zinc-blende CdTe (F-43m), (110) surface, 9.3 Å film
functional: HSE06@PBE
ionization energy: 5.73 eV
experiment: ionisation energy 5.78 eV ((110) face)

NaLiCu₂Hf₄Se₁₀ (#38)
functional: DFT-PBE
mass density: 6.315 g cm⁻³
mean nearest-neighbour distance: 2.606 Å
a: 16.38 Å
b-axis length: 3.795 Å
cell parameter along the c axis: 14.05 Å
mean Na–neighbor distance (6 nearest neighbors): 3.118 Å